First-principles data

r2SCAN+D4 gives rock salt FRb a longitudinal sound velocity of 3.58 km/s, a transverse sound velocity v_t of 1.91 km/s and a Debye temperature of 220 K. When it is measured, the longitudinal speed of sound is 3.416 km/s (rock salt, 295 K, Hill average of single-crystal constants, ultrasonic pulse), the transverse speed of sound is 1.82 km/s (rock salt, polycrystal) and the Debye temperature is 228 K. HSEsol gives CuAl2-type FeGe2 a heat of formation of 0.04 eV per atom. G0W0 from HSE06 predicts that OS6Sn2Sr2Zn [P-421m, tetragonal] (geometry optimized with r2SCAN) has a calculated band gap of 4.00 eV. Experimentally, OS6Sn2Sr2Zn (P-421m) has a band gap of 3.52 eV. RPBE predicts that pyrite-type PtSb2 [Pa-3] has a second-order elastic constant C33 of 196 GPa, a second-order elastic constant C44 of 41.5 GPa and a second-order elastic constant C66 of 41.5 GPa. Measurements on PtSb2 (Pa-3) find a C44 of 59 GPa (pyrite, single crystal, 298 K, ultrasonic pulse-echo). r2SCAN+D3 predicts that cubic diamond (C) (remark: of the electrons alone, at long wavelengths) has a refr. index of 2.40 and an optical anisotropy Δn of 0.000. When C (Fd-3m) is measured, the refractive index is 2.417 (diamond, visible light). When C (graphite, P63/mmc) is measured, the size of the birefringence is 0.5 (single crystal). MS2 predicts that CsCl-type AlFe (remark: in its own antiferromagnetic order) has a net magnetic moment μ of 0.00 μB/atom. LDA predicts that ferroelectric P2S6Sn2 has a calculated smallest direct gap of 1.55 eV. HSE06 gives H3O4P [P21/c, monoclinic] a calculated smallest direct gap of 7.87 eV. revTPSS predicts that AgO3Ta [R3c, rhombohedral] has a heat of formation of -1.95 eV per atom. optB86b-vdW gives beta-O3U a calculated band gap of 1.42 eV. Experiment gives it a band gap of 2.17 eV (experimental value quoted from Idriss). PET-OMat (a learned potential that was trained on PBE), at its own relaxed structure and not DFT's predicts that α-PtZr has a heat of formation of -1.11 eV per atom. In experiments on PtZr (Cmcm), the formation enthalpy is -190 kJ/mol. PBE+D3 gives CaO5SiTi [C2/c, monoclinic] a shear modulus (isotropic average) of 69.5 GPa, a Young's modulus of a randomly oriented polycrystal of 177 GPa, an isotropic Poisson's ratio of 0.270, a second-order elastic constant C11 of 197 GPa, a second-order elastic constant C12 of 76.1 GPa and a second-order elastic constant C13 of 61.2 GPa. HSE06 gives zinc-blende CuCl [F-43m] a calculated smallest direct gap of 2.35 eV. Experiment gives it a band gap of 3.4 eV. BEEF-vdW gives rutile MgF2 [P42/mnm] a heat of formation of -3.68 eV per atom. When MgF2 (P42/mnm) is measured, the formation enthalpy is -1113 kJ/mol (298 K). HSE06 gives C2K2MgO6 [R-3m, rhombohedral] a bulk elastic modulus of 55 GPa. As measured, it has a bulk modulus of 57 GPa (single crystal, synchrotron single-crystal XRD in a diamond-anvil cell). r2SCAN predicts that cubanite (CuFe2S3) [Pnma] has an energy of cohesion of 4.24 eV per atom. vdW-DF-cx gives BNaO8Si3 [P-1, triclinic] a cell volume per atom of 11.5 Å³ per atom. When BNaO8Si3 (P-1) is measured, the volume is 11.30 Å³/atom (diffraction). HSEsol predicts that Ba2O8V2Zn [P21/c, monoclinic] has a calculated band gap of 5.29 eV. PET-OMat (a learned potential that was trained on PBE), at its own relaxed structure and not DFT's gives CsCl-type AgY a heat of formation of -0.35 eV per atom. Experimentally, it has a formation enthalpy of -53.6 kJ/mol. r2SCAN+rVV10, harmonic predicts that wurtzite CdS [P63mc, hexagonal] has an ω_max(Γ) with LO-TO splitting of 300 cm⁻¹. When CdS (P63mc) is measured, the zone-centre LO phonon is 36.8 meV (300 K). CAM-B3LYP predicts that Bi7O5F11 [C2] (on the r2SCAN structure) has a calculated smallest direct gap of 8.26 eV. As measured, it has a band gap of 4.05 eV (UV-vis diffuse reflectance). r2SCANh gives aragonite (CCaO3) a high-frequency dielectric constant of 2.69. As measured, CCaO3 (calcite, R-3c) has an electronic permittivity of 2.683 (in the basal plane, extrapolated from visible refractive index, refractive index dispersion). r2SCAN gives YAG (Al5O12Y3) [Ia-3d, cubic] a second-order elastic constant C33 of 336 GPa, a second-order elastic constant C44 of 114 GPa and a second-order elastic constant C66 of 114 GPa. When it is measured, the C44 is 114 GPa (garnet, single crystal). PBE predicts that D022 VAl3 [I4/mmm] has a cell volume per atom of 14.8 Å³ per atom. AM05 predicts that BaMn2P2 [I4/mmm, tetragonal] has a cell volume per atom of 17.7 Å³ per atom. Measurements on it find a volume of 21.29 Å³/atom (diffraction). DD-r2SCANH with spin-orbit coupling predicts that IIn [Cmcm, orthorhombic] (structure relaxed with r2SCAN+rVV10) has a calculated smallest direct gap of 1.78 eV. r2SCAN with independent particles and G0W0's gap, at long wavelengths gives villiaumite (FNa) (geometry optimized with r2SCAN) a refr. index of 1.29 and an optical anisotropy Δn of 0.000. Experiment gives it a refractive index of 1.326 (at 589 nm). r2SCAN predicts that pyrite-type O2Ru has a unit-cell edge length a of 4.850 Å. In experiments on it, a = 4.859 Å (time-of-flight neutron powder diffraction). LC-ωPBE predicts that wurtzite-stannite CdCu2GeS4 (geometry optimized with r2SCAN) has a calculated smallest direct gap of 6.49 eV. Experimentally, it has a band gap of 2.05 eV (orthorhombic). revPBE gives tetragonal C2Sr a calculated band gap of 1.87 eV. r2SCAN+rVV10 gives α-Gd a net magnetic moment μ of 7.93 μB/atom. In the lab, it shows a saturation moment per atom of 7.63 μB (hcp). G0W0 from r2SCAN predicts that α-Bi2O3 (geometry optimized with r2SCAN) has a calculated smallest direct gap of 3.75 eV. In the lab, Bi2O3 (β, tetragonal, P-421c) shows a band gap of 2.58 eV.